DFT results

Within HSE06, Sr4N2FCl (space group R-3m) is found to have a ΔHf of -1.69 eV per atom. ordered Sn0.5Ge0.5Se (space group Pm) (uniaxial ε_[010] = +1.5%, ε⊥ = 0) was studied in HSE06@PBE, where its calculated electronic band gap equals 1.20 eV. Within PBEsol, Ba3ScAl2O9 (barium scandium aluminum oxide) (space group P-3m1) is found to have a ΔHf of -2.71 eV per atom. L12 FePd3 (under an applied pressure of 2.5 GPa) was studied in LDA (remark: doubtful), where its average electron speed at the Fermi level equals 2.467 10⁵ m/s. C26H8Br2F14N2O4 (space group P-1) was studied in rVV10 (remark: doubtful: two programs disagree under rVV10), where its conduction-band effective mass equals 3.39 m0. Within MS-PBEl, Cs2KTiF6 (cesium potassium titanium fluoride) (space group Fm-3m) (biaxially strained by -1.5% in the (111) plane) (remark: doubtful: the cells may be in different spin or electronic states, so their differences needn't come from the stated change) is found to have a density of states N(E) averaged over approximately EF ± 0.2 eV of 0.559 states/eV per atom. V3GaO8 (vanadium gallium oxide) (space group Cm) (FM spin arrangement) was studied in GAM, where its highest spin magnetic moment among all atomic sites equals 1.033 μ_B. AmO2 (americium dioxide) (space group I4_1/amd) was studied in r2SCAN, where its volume equals 17.0 Å³/atom. As measured, AmO2 (Fm-3m) has a volume of 12.95 Å³/atom (diffraction). PdPt3Si4 (palladium platinum silicide) (space group Cc) was studied in PBEsol, where its ΔHf equals -0.72 eV per atom. PtCuAl2 intermetallic (space group Imm2) was studied in PBEsol, where its ΔHf equals -0.50 eV per atom. Ta2WFe intermetallic (space group P4/mmm) (spin-unpolarized) was studied in HSE06, where its calculated electronic band gap equals 0.00 eV. Within RPA@r2SCAN, NbAlF5 (niobium aluminum fluoride) (space group Immm) (remark: doubtful: a missing or small moment may come from starting with too little spin, or none) is found to have a ΔHf of -2.88 eV per atom. PbCdSe2 (space group P4/mmm) was studied in r2SCAN, where its a-axis length equals 4.207 Å, its unit-cell parameter c equals 5.949 Å, its ρ equals 7.530 g/cm^3 and its mean nearest-neighbour (NN) spacing equals 2.974 Å. Within r2SCAN, TiRuNi2Ge2 (titanium ruthenium nickel germanide) (space group P4mm) (remark: without LO-TO splitting) is found to have a highest-frequency Γ mode without LO–TO splitting of 314 cm^-1. Within PBEsol, TiV2Mo (space group Immm) (remark: without LO-TO splitting) is found to have a highest-frequency Γ mode without LO–TO splitting of 296 cm^-1. Within HSE06, Na2IrF6 (space group P-31m) is found to have an a-axis length of 5.479 Å, a unit-cell parameter c of 4.691 Å, a ρ of 4.795 g/cm^3, a mean nearest-neighbour (NN) spacing of 2.022 Å, a d_min(F–first shell) of 1.938 Å and a maximum distance from F to its first-shell neighbors of 1.938 Å.